Calculated properties

Task: estimate the PW91 result for In3PAs2 (I-4m2).
Answer: heat of formation -0.25 eV/atom

Task: estimate the PBEsol result for KInTe2 (I4/mcm) (keeping the TlInTe2 lattice).
Answer: frequency of the lowest Γ-point optical mode (negative values denote imaginary frequencies) 45.41 cm⁻¹

Q: What does PBEsol give for MnFeCr4S8 (F-43m) (-3% uniaxial strain along [110]) (remark: not the ground state)?
A: The calculated density is 3.998 g/cc, the average nearest-neighbor distance ⟨dNN⟩ is 2.311 angstrom, the minimum first-shell coordination distance d_min of Mn is 2.302 angstrom, the longest Mn–neighbour distance in the first coordination sphere is 2.311 angstrom and the average lateral strain is 0.936 %.

Q: What does PET-OMAD-S (machine-learned potential) give for tungsten(VI) sulfide (Pm-3m) ((111) in-plane biaxial strain of +1.2%) (remark: without LO-TO splitting)?
A: The highest-frequency Γ mode without LO–TO splitting is 389 cm⁻¹.

Q: What does r²SCAN give for rock salt vanadium(II) oxide?
A: The N(E) within ~0.2 eV of EF is 1.178 states/eV per atom and the average electron speed at the Fermi level is 4.179 10⁵ m/s.

Q: What does PET-MAD-S 1.6 (machine-learned potential) give for Ba3SrNb2O9 (P-3m1) (-2% strain applied along the [0001] axis)?
A: The cell volume per atom is 15.5 Å3/atom.
When unstrained Ba3SrNb2O9 (P63/mmc) is measured, the volume is 16.33 Å³/atom (diffraction).

Task: estimate the PBEsol result for HfMn3Fe3Ge6 (P2) (+1% strain applied along the [100] axis).
Answer: a-axis length 5.017 angstrom, cell parameter along the b axis 7.964 angstrom, unit-cell parameter c 4.988 angstrom, calculated density 9.093 g/cc, average nearest-neighbor distance ⟨dNN⟩ 2.487 angstrom and minimum first-shell coordination distance d_min of Ge 2.449 angstrom

Task: estimate the PET-OMat-S (machine-learned potential) result for alpha-cesium fluorosulfinate (Pnma) (under biaxial strain of -3% in the (001) plane, other dimensions fixed).
Answer: strain energy 3.995 meV/atom and half-trace of the in-plane stress tensor (compression negative) -0.938 GPa

Task: estimate the PBE0 result for ZrTiO4 (I-4m2).
Answer: calculated Eg 4.50 eV
As measured, ZrTiO4 (alloy, Pbcn) has a band gap of 3.65 eV (diffuse reflectance at room temperature).

Task: estimate the PBEsol result for LiBiSe3 (R-3c) (keeping the LiNbSe3 lattice).
Answer: N(E) within ~0.2 eV of EF 0.856 states/eV per atom

Task: estimate the PBEsol result for Pt2Ni2GeSi3 (Pm) (under biaxial strain of +1.6% in the (001) plane, other dimensions fixed).
Answer: N(E) within ~0.2 eV of EF 0.338 states/eV per atom, strain energy 8.756 meV/atom and half-trace of the in-plane stress tensor (compression negative) 6.238 GPa

Task: estimate the MACE-MPA-0 (machine-learned potential) result for KCu3MnS4 (P-43m) (-0.75% biaxial strain in the (001) plane).
Answer: strain energy 0.297 meV/atom and half-trace of the in-plane stress tensor (compression negative) -0.301 GPa

Task: estimate the PBE+D3 result for Al3InP4 (P-43m) ((001) in-plane biaxial strain of -0.5%).
Answer: cell volume per atom 21.7 Å3/atom

Q: What does PBEsol give for Hf2Zr3N5 (R-3m) (-1.2% strain applied along the [1-100] axis)?
A: The N(E) within ~0.2 eV of EF is 0.330 states/eV per atom, the strain energy is 1.830 meV/atom and the tension-positive uniaxial stress is -4.165 GPa.

Task: estimate the PET-OMat-S (machine-learned potential) result for lead(II) zirconate (Amm2) ((010) in-plane biaxial strain of -0.8%).
Answer: cell volume per atom 14.8 Å3/atom
In the lab, unstrained PbZrO3 (Amm2) shows a volume of 14.36 Å³/atom (diffraction).

Q: What does MS2 give for Cd2Zn2S3Se (Pmm2)?
A: The calculated Eg is 1.60 eV.

Q: What does LDA give for C15 ZrZn2 (Fd-3m)?
A: The cell volume per atom is 15.5 Å3/atom.
When it is measured, the volume is 16.86 Å³/atom (diffraction).

Q: What does PBEsol give for MoRu2Pt2Al4 (P3m1) (remark: doubtful: the average over energy may be far from the value at the Fermi level itself, and can even change the other way)?
A: The N(E) within ~0.2 eV of EF is 0.707 states/eV per atom.

Task: estimate the PBEsol result for La4YLuO9 (Cm) (-0.5% biaxial strain in the (100) plane).
Answer: hole eff. mass (directional harmonic avg.) 2.070 mₑ, strain energy 0.355 meV/atom and half-trace of the in-plane stress tensor (compression negative) -0.650 GPa

Q: What does LDA give for Na6SbBi (P-6m2) (+1% strain applied along the [0001] axis) (remark: without LO-TO splitting)?
A: The highest-frequency Γ mode without LO–TO splitting is 198 cm⁻¹.

Q: What does PBE0@PBE give for lutetium orthoaluminate (I4/mcm)?
A: The calculated direct band gap is 6.602 eV.

Q: What does PBE give for a sheet of MoSeTe?
A: The average in-plane Young's modulus Y2D is 90.94 N/m.

Q: What does r²SCAN give for hcp La (P63/mmc) (-0.8% biaxial strain in the (0001) plane)?
A: The a-axis length is 3.792 angstrom, the unit-cell parameter c is 6.032 angstrom, the calculated density is 6.140 g/cc, the average nearest-neighbor distance ⟨dNN⟩ is 3.727 angstrom, the minimum first-shell coordination distance d_min of La is 3.727 angstrom and the longest La–neighbour distance in the first coordination sphere is 3.792 angstrom.
As measured, unstrained La (hexagonal, P63/mmc) has a density of 6.15 g/cm³.

Task: estimate the r²SCAN result for anatase titanium(IV) oxide (I41/amd) ((100) in-plane biaxial strain of +1.5%).
Answer: electron band mass 0.65 mₑ
Experimentally, unstrained TiO2 (anatase, I41/amd) has an electron mass of 1 m_e (single crystal).